Compound  Symmetry  Functional  V/N [Å3/atom]  experiment
PtIn2  Fm-3m  AM05  21.5  volume 21.48 Å³/atom (diffraction)